DFT results

Compound  Symmetry  Case  lab value  Theory  Work function [eV]
(11-20)-oriented trigonal WNbCN surface  P3m1  4.4 Å thick film  -  r2SCAN  4.16
(100)-oriented tetragonal Au3Pd surface  I4/mmm  8.1 Å thick film  -  WC  5.24
NbSe2  P63/mmc  sheet, 2 layers  NbSe2 (P63/mmc): work function = 5.9 eV  LDA  5.81
(001)-oriented bcc indium surface  -  11.2 Å thick film  In (phase not stated): work function = 4.12 eV (polycrystal or average over low-index faces)  r2SCAN+D4  3.94